Simulation summary

At the GGA-PBEsol level, Au6NiV in P4/mmm shows a total magnetic moment per atom of 0.00 μ_B/atom.
At the SCAN+rVV10 level, GeMnSn in I4mm shows a total magnetic moment per atom of 0.99 μ_B/atom.
According to r²SCAN, Rb2FeBr5 in I4mm (remark: not the ground state) has a total magnetic moment per atom of 0.62 μ_B/atom.
At the HISS level, FeHHf in Pmma shows a total magnetic moment per atom of 0.33 μ_B/atom.
At the GGA-PBEsol level, Fe2TiO4 in Fd-3m shows a total magnetic moment per atom of 1.14 μ_B/atom. In the lab, it shows a saturation moment per atom of 0.029 μB (ulvöspinel, in a saturating field, approximate; weak net moment of a nominal antiferromagnet).
According to r²SCAN, Mn2CuNiSe4 in P-42m (remark: doubtful) has a total magnetic moment per atom of 0.88 μ_B/atom.
According to LDA, MgMnSi in P4/nmm (+2.4% uniaxial strain along [001]) has a total magnetic moment per atom of 0.63 μ_B/atom.
According to r²SCAN, CoCu4Al2 in I4mm has a total magnetic moment per atom of 0.26 μ_B/atom.
At the LDA level, FePd3 in Pmmn (spins parallel) shows a total magnetic moment per atom of 1.05 μ_B/atom. As measured, FePd3 (Cu3Au type, Pm-3m) has a saturation moment per atom of 1.1 μB (polycrystal, atomically ordered, extrapolated to 0 K, magnetisation).
According to GGA-PBEsol, AgNi2IO6 in R3 (+2% biaxial strain in the (0001) plane) (remark: not the ground state) has a total magnetic moment per atom of 0.40 μ_B/atom.
At the HISS level, Al4Co3Cu in P3m1 shows a total magnetic moment per atom of 0.63 μ_B/atom.
According to HSE, chromium titanium aluminum carbide in P6_3/mmc (-2% uniaxial strain along [0001]) has a total magnetic moment per atom of 0.72 μ_B/atom.
According to r²SCAN, UIr3B2 in P6/mmm (+1.5% uniaxial strain along [0001], other dimensions held) has a total magnetic moment per atom of 0.34 μ_B/atom.
According to LDA, AlFe4Hf5 in P4/mmm has a total magnetic moment per atom of 0.04 μ_B/atom.
At the r²SCAN level, Al2CoPt2 in I4/mmm shows a total magnetic moment per atom of 0.39 μ_B/atom.
At the LDA+U level, Sr2NiTaO6 in Fm-3m (spins ferromagnetic) shows a total magnetic moment per atom of 0.10 μ_B/atom.
According to HSE, B3C2Gd2 in Cmmm (+1.5% uniaxial strain along [001]) has a total magnetic moment per atom of 2.06 μ_B/atom.
According to LDA, AuCu3-type In3Tm has a total magnetic moment per atom of 0.29 μ_B/atom.
According to MS0, GeNdPt2Si in I4mm (+3.6% shear strain between [001] and [100]) has a total magnetic moment per atom of 0.65 μ_B/atom.
According to HSE, AsNiO3 in Pnma (remark: not the ground state) has a total magnetic moment per atom of 0.20 μ_B/atom.
At the HSE level, CrN2W in R3m (spins up-up-down) shows a total magnetic moment per atom of 0.25 μ_B/atom.
According to HSE, As6Cu4N12O in I-43m (at 3 GPa) has a total magnetic moment per atom of 0.17 μ_B/atom.
According to PBEsol+SOC, D019 Co3Pt (spins parallel) has a total magnetic moment per atom of 1.38 μ_B/atom.
According to GGA-PBEsol, Co2Rh3V3 in Immm (at 12 GPa) has a total magnetic moment per atom of 0.06 μ_B/atom.
According to HISS, CoPt3 in Cmmm has a total magnetic moment per atom of 0.86 μ_B/atom. Experiment gives Co0.25Pt0.75 (Pm-3m) a saturation moment per atom of 0.7 μB.
According to rVV10+SOC, Fe3PbTe2 in P6_3/mmc has a total magnetic moment per atom of 1.14 μ_B/atom.
According to r²SCAN, Fe2CoPt2Ni3 in Pmmm has a total magnetic moment per atom of 1.42 μ_B/atom.
At the AM05 level, FeKSe2 in C2/c (-1.5% biaxial strain in the (001) plane) shows a total magnetic moment per atom of 0.00 μ_B/atom.
At the GGA-PBEsol level, ClLaNiO6 in P312 (remark: not the ground state) shows a total magnetic moment per atom of 0.22 μ_B/atom.
According to AM05, Co4RhRu in C2/m has a total magnetic moment per atom of 1.34 μ_B/atom.
According to r²SCAN, Hf2S8TaV in P3m1 has a total magnetic moment per atom of 0.09 μ_B/atom.
At the vdW-DF2 level, CrCs2H6Li in P-3m1 (spins alternating (10-11) planes) shows a total magnetic moment per atom of 0.00 μ_B/atom.